Ca2Sc8Pt9 (R-3m) was studied in r²SCAN, where its G equals 41 GPa and its elastic modulus equals 109 GPa.
ScHf5N5 (C2/m) was studied in r²SCAN, where its bulk modulus equals 240 GPa.
Within r²SCAN, a (001) slab of Ti₃B₈O₆N₈ (P2₁) is found to have a specific surface energy of 0.06 J m-2.
Within r²SCAN, ZnSc₄HfAs₆O₂₄ (Cm) is found to have a bulk modulus of 46 GPa.
ScB₃O₆ (P6₃/m) was studied in diffusion Monte Carlo on cohesion (with LDA's fixed nodes), where its diffusion Monte Carlo cohesive energy equals 6.72 eV per atom.
Within r²SCAN, Ti₃CsO₆ (Immm) is found to have a mean atomic volume of 14.8 Å³/atom.
Within r²SCAN, W₂B (P3₂21) is found to have a bulk modulus of 346 GPa.
Within r²SCAN, a (010) slab of FeBa₃Si₂O₈ (C2/m) is found to have a VBM depth below vacuum of 3.55 eV.
BeCdSe₂ (Pna2₁) was studied in DD-r2SCANH with spin-orbit coupling, where its DD-r²SCANH direct–fundamental gap difference E_g,dir − E_g equals 0.00 eV.
Within r2SCAN+D4, GeSeS (Pc) is found to have a theoretical bandgap energy of 1.93 eV.
Ba2RhH2 (I4/mmm) was studied in r2SCAN+rVV10, where its mean atomic volume equals 24.6 Å³/atom.
Within r²SCAN, Hf₃ScN₅ (P2₁/m) is found to have a volumetric mass density of 9.22 g/cm^3 and a cohesion energy of 7.12 eV per atom.
HgAs2O6 (P-31m) was studied in r²SCAN, where its mean atomic volume equals 11.5 Å³/atom. When it is measured, the volume is 11.28 Å³/atom (293 K, diffraction).
Sn₃Pd₅RuLa₃Ca₃ (Amm2) was studied in r²SCAN, where its G equals 26 GPa and its elastic modulus equals 69 GPa.
Within r2SCAN+U, the (11-24) surface of LiNi16IrO18 (P-31m) (on: cation) is found to have an energy of adsorption of NH₃ at a metal or metalloid ion site of -1.95 eV.
Within derived from HSE06, and from the study of doping limits (r2SCAN, against HSE06's band edges), chalcopyrite MgSiP₂ is found to have an energy difference between the n-type and p-type doping limits of 2.14 eV.
Pt17Ge9 (Cm) was studied in r²SCAN, where its volumetric mass density equals 15.90 g/cm^3, its energy relative to the most stable decomposition products equals 60 meV per atom, its cohesion energy equals 5.43 eV per atom and its Fermi-level density of states equals 0.19 per eV per atom.
Sn₄Cr₃Sb₃O₂₀ (Cmm2) (elements: metals) was studied in r²SCAN, where its formation energy of the most stable exchange antisite pair equals 0.07 eV.
Nb₂CsO₄ (P4/mmm) was studied in r²SCAN, where its ΔH_f equals -2.44 eV per atom.
Within r²SCAN, GaCsGe₄Se₁₀ (I4̄) is found to have an ε_∞ (r2SCAN) of 4.43.
K on Ba's site in Ba2RhNbO6 (Fm-3m) was studied in r2SCAN, against HSE06's band edges, where its dopant acceptor ionisation energy from the valence-band edge equals 0.29 eV and its deepest defect energy level (above the VBM or below the CBM, whichever is closer) equals 0.29 eV.
Within r²SCAN, a (113) slab of Pt₅ScGe (P4/mmm) is found to have a specific surface energy of 1.81 J m-2.
Within r²SCAN, Th₂Y₇C₃N₃F₆ (P3m1) is found to have a mean atomic volume of 15.2 Å³/atom.
Within r²SCAN, Ga₁₁Os₂₅Hf₁₉ (I4) is found to have a G of 129 GPa and an elastic modulus of 326 GPa.
A Cuᵢ center in TaAlCa₂O₆ (R3) was studied in r2SCAN, against HSE06's band edges, where its donor ionization energy equals 1.15 eV, its deepest defect energy level (above the VBM or below the CBM, whichever is closer) equals 2.59 eV and its acceptor ionization energy ΔE_A from the valence band edge equals 4.96 eV.
Within r²SCAN, Ga₈In₈Pd₁₆H (Amm2) (spin polarisation off) is found to have a mean atomic volume of 16.7 Å³/atom.
The (111) surface of PbCdBr4 (P2/c) was studied in r2SCAN+rVV10, where its specific surface energy equals 0.25 J m-2.
LuZrBi2 (P-3m1) was studied in r2SCAN+rVV10, where its mean atomic volume equals 28.3 Å³/atom.
Within r²SCAN, Fe2Co (I4/mmm) is found to have a bulk modulus of 196 GPa.
Within r²SCAN, Ga4SnS7 (Pc) is found to have a ΔH_f of -0.78 eV per atom.
Within r²SCAN, Sn₂Ir (Fm3̄m) is found to have a ΔH_f of -0.30 eV per atom.
Zr4Hg2C3 (P-3m1) was studied in r²SCAN, where its magnetic moment equals 0.00 μB/atom.